InGaCuO4 (indium gallium copper oxide) (#160), V_Ga^0, 28 atoms per supercell, pure elements as reference / MACE-MPA-0 (machine-learned potential) / defect formation energy: 4.7 eV
beta-HGaO2, Mg_Ga, substitution level 1/8 / DFT (r2SCAN) / lattice constant a: 2.977 Å / lattice constant b: 4.387 Å / lattice constant c: 4.891 Å / mean distance from the doped site to its 6 nearest neighbours: 2.062 Å / change in volume per atom: 1.173 %
FeB-type LaSi (Pnma), (010) surface, 7.9 Å film / PET-OMAD-S (machine-learned potential) / surface energy: 0.8 J/m2
CuIn4 intermetallic (#68), (110) slab, film thickness 5.5 Å / DFT-PBEsol / mean distance to the nearest neighbour: 2.644 Å / distance between the film's outermost nuclei: 3.205 Å / shortest distance between two atoms: 2.434 Å
ordered Hf0.5Zr0.5S2 (100) surface (#119), film thickness 10.1 Å / SCAN / ionization energy: 6.4 eV
strontiofluorite (SrF2), O_F, substitution level 1/16 / DFT (LDA) / net spin moment of the cell: 1 μB / largest spin moment on one atom: 0.887 μB
ScSe (scandium selenide), film, in (001) orientation,, approximately 8 Å thick, with Pb on the outermost Sc sites / DFT-PBEsol / density of states within about 0.2 eV of the Fermi level: 0.509 states/eV per atom
Mg2Sn3O8 (magnesium tin oxide) (#12), (100) slab, film thickness 9.9 Å / PET-OMAD-S+D3(BJ) (machine-learned potential) / surface energy: 0.9 J/m2
CuPt-ordered In0.5Ga0.5Sb (11-20) surface, film thickness 4.5 Å / MACE-MPA-0 (machine-learned potential) / surface energy: 0.3 J/m2
MgAl2 intermetallic (#63), Ni_Al (next to 6 Al and 6 Mg), substitution level 1/24 / DFT-PBE / density of states within about 0.4 eV of the Fermi level: 0.420 states/eV per atom
SiPCl (#1), Br_Cl, substitution level 1/10 / PBE+D3(BJ) / lattice constant a: 5.413 Å / lattice constant b: 5.456 Å / lattice constant c: 6.183 Å / mean distance from the doped site to its nearest neighbour: 2.244 Å / change in volume per atom: 0.650 %
ordered Si0.5Ge1.5N2O (#1) / DFT-PBE / static permittivity: 7
SnSi2CGe2 (Imm2), (100) surface, 7.7 Å film / rev-vdW-DF2 (remark: doubtful) / density of states within about 0.2 eV of the Fermi level: 0.224 states/eV per atom
ordered Ga0.25Al0.75N (11-20) surface (#156), film thickness 6.3 Å / HSE06@PBE / computed band gap: 3.7 eV; vs experiment: Ga0.25Al0.75N (alloy, wurtzite, P63mc): band gap = 5.25 eV (film, 300 K, deep-UV photoluminescence)
Al2AsBi (R3m) / PET-MAD-S 1.6 (machine-learned potential) / energy of formation: -0.2 eV/atom
sphalerite-type CdSe (110) surface, film thickness 12.9 Å / RPBE / ionization energy: 5.6 eV; vs experiment: CdSe (wurtzite, P63mc): ionisation energy = 6.62 eV ((110) face, photothreshold)
Cu2Al3 intermetallic (#139), Cd_Al (next to 8 Al and 4 Cu), substitution level 1/15 / PET-MAD-S 1.6 (machine-learned potential) / substitution energy: 0.7 eV
ordered Cd0.5Hg0.5S0.5Se0.5 (#25), Se_Hg^0, calculated in a cell of 32 atoms / DFT-PBEsol / mean outward shift of the defect site's first shell of neighbours: -0.010 Å / largest shift of a host atom: 0.262 Å
B2NP (11-20) surface (#160), film thickness 5.8 Å / DFT-PBE / ionization energy: 5.2 eV
ordered AlP0.5Sb0.5 (#160), P_Al^0 (next to 3 P and 1 Sb), 28 atoms per supercell, pure elements as reference / DFT-PBE (remark: doubtful: it includes the strain energy of another functional's geometry) / defect formation energy: 2.4 eV
Nb2Mo3 intermetallic (#12) / DFT-PBEsol / density of states within about 0.2 eV of the Fermi level: 0.548 states/eV per atom
TaMoS4 (tantalum molybdenum sulfide) (#187), Cl_S (next to 3 Mo), doped with 25% chlorine / PBE+D3(BJ) / lattice constant a: 3.229 Å / lattice constant c: 12.12 Å / mean distance from the doped site to its 3 nearest neighbours: 2.551 Å / change in volume per atom: 1.126 %
Zn3STe2 (P3m1), (11-20) surface, 4.1 Å film / rSCAN / ionization energy: 5.9 eV
NbCoPb intermetallic (#216) / DFT-PBEsol (remark: doubtful) / static permittivity: 38